Simulation summary

According to r2SCAN+rVV10, BiO(NO3) (#39) has a volume of 13.1 Å³/atom.
According to r²SCAN, Be2In3Al2Si2N9 (#33) has a formation energy of -0.97 eV/atom.
At the r2SCAN+U+rVV10 level, a Cu2O(116) slab (#46) (remark: may be polar) shows a surface energy of 1.01 J/m2.
According to r2SCAN+rVV10, Bi2SiO4(SO4) (#82) has a computed least direct gap of 3.63 eV.
According to r2SCANh, HgPt35S36 (#47) has a volume of 18.8 Å³/atom.
At the r²SCAN level, Ti2CoSi2 (#12) shows a largest atomic moment of 0.70 μB, a magnetisation of 0.00 T, a size of the spin polarisation at Fermi level of 0.00 % and a lead of parallel spins over the best other order of -14 meV per magnetic atom.
At the r²SCAN level, ScAl3O6 (#33) shows a net magnetic moment of 0.00 μB/atom.
At the r²SCAN level, CdZnF4 (#15) shows a formation energy of -2.53 eV/atom.
According to r2SCAN+D4, Cu2HfI6 (#12) has a density of 5.56 g/cm³.
According to r²SCAN, a ScRh2Ga(100) slab (#225) has a surface energy of 2.13 J/m2.
According to r²SCAN, a HfZrO4(101) slab (#88) has a surface energy of 1.47 J/m2.
At the HSE level, Li3Zn4NbS8 (P2) shows a computed band gap of 2.89 eV.
According to r²SCAN, CaPt8Cu18Ag4Zn (P4/mmm) has a density of 12.34 g/cm³, an energy above competing phases of 122 meV/atom, a cohesive energy of 4.20 eV/atom and a states at Fermi level of 0.28 per eV per atom.
At the r²SCAN level, Li3ScHfO5 (Cm) shows a shear modulus of 77 GPa and a Young's modulus of 187 GPa.
According to r2SCAN+rVV10, a Sc2Pt2SnTe(110) slab (#115) has a surface energy of 1.55 J/m2.
At the HSE level, LaEuZnTaO6 (#7) shows a computed band gap of 2.12 eV.
According to GGA-PBEsol, Ca2Y3Ge3 (#193) has a mean energy of a set of vacancies of 1.99 eV.
According to r²SCAN, B19 TiAu has a volume of 16.9 Å³/atom. In experiments on TiAu (Pm-3m), the volume is 17.23 Å³/atom (diffraction).
According to r²SCAN, a Cs2KYH6(10-2) slab (#4) has a surface energy of 0.29 J/m2.
At the RPBE level, a VMo7PdAu3(001) slab (#12) (slab: large) shows an adsorption energy of OH by RPBE of 1.06 eV, an adsorption energy of COOH by RPBE of 0.16 eV and an adsorption energy of OH less that of COOH by RPBE of 0.90 eV.
At the r2SCAN+U level, a Rb2CrO4(102) slab (#62) (spin polarisation off) shows a surface energy of 0.28 J/m2.
According to r²SCAN, MnAl2B (#63) has a largest atomic moment of 1.10 μB, a magnetisation of 0.00 T, a size of the spin polarisation at Fermi level of 0.00 % and a lead of parallel spins over the best other order of -50 meV per magnetic atom.
According to r²SCAN, VW2Mo2 (#139) has a formation energy of -0.09 eV/atom.
According to r²SCAN, a Ru3Pt(0001) slab (#166) has an adsorption energy of whole H2O in r2SCAN of -0.26 eV.